Calculations on Y2Mo4O15 in P21/c with PBE+U yield a V/N of 16.7 A^3/atom. In experiments on it, the volume is 15.79 Å³/atom (293 K, diffraction).